TiHfCN in P3m1, trigonal by r2SCAN -> volume 11.0 Å³ per atom
rock-salt zirconium nitride by PBE -> volume 12.2 Å³ per atom [experiment: volume 11.99 Å³/atom (diffraction)]
silver aluminum sulfide in P3m1, trigonal, +0.75% [0001] uniaxial strain by r2SCAN -> volume 18.4 Å³ per atom [experiment: unstrained AgAlS2 (P3m1): volume 18.14 Å³/atom (diffraction)]
zinc-blende ZnS in F-43m, +2% biaxial strain in the (001) plane by Stillinger-Weber (force field) -> volume 20.0 Å³ per atom [experiment: unstrained ZnS (F-43m): volume 20.51 Å³/atom (diffraction)]
Li3In2 in R-3m by PBEsol -> volume 18.4 Å³ per atom [experiment: volume 19.18 Å³/atom (diffraction)]
Pt2Si3 in P-3m1, trigonal by PET-OMAD-S (machine-learned potential) -> volume 15.8 Å³ per atom
hexagonal lanthanum oxysulfide, 6 GPa by PBE -> volume 19.1 Å³ per atom [experiment: La2O2S (P-3m1) at ambient pressure: volume 19.70 Å³/atom (diffraction)]
KLiTe in P4/nmm, tetragonal by LDA -> volume 27.5 Å³ per atom [experiment: volume 30.12 Å³/atom (diffraction)]
GaBAs2 in R-3m, rhombohedral by PET-OMat-S (machine-learned potential) -> volume 15.9 Å³ per atom
MoRu3 in P-6m2 by r2SCAN -> volume 14.0 Å³ per atom
beta-cristobalite silica in I-42d, tetragonal, -2% [001] uniaxial strain by Vashishta (force field) -> volume 14.4 Å³ per atom [experiment: unstrained SiO2 (P3221): volume 12.56 Å³/atom (diffraction)]
gallium phosphide, -0.75% (001) biaxial strain by PET-OMAD-S (machine-learned potential) -> volume 19.9 Å³ per atom [experiment: unstrained GaP (F-43m): volume 20.24 Å³/atom (diffraction)]
cubic ruthenium diselenide by PBE -> volume 18.0 Å³ per atom [experiment: volume 17.41 Å³/atom (diffraction)]
hexagonal tungsten carbide in P-6m2, hexagonal, 7.5 GPa by PET-OMat-S (machine-learned potential) -> volume 10.4 Å³ per atom [experiment: WC (P-6m2) at ambient pressure: volume 10.38 Å³/atom (300 K, diffraction)]
rock-salt ScP in Fm-3m by LDA -> volume 17.7 Å³ per atom [experiment: volume 18.74 Å³/atom (diffraction)]
cubic boron arsenide in F-43m, cubic, +1.5% (001) biaxial strain by GFN1-xTB (tight binding) -> volume 13.3 Å³ per atom [experiment: unstrained BAs (F-43m): volume 13.63 Å³/atom (diffraction)]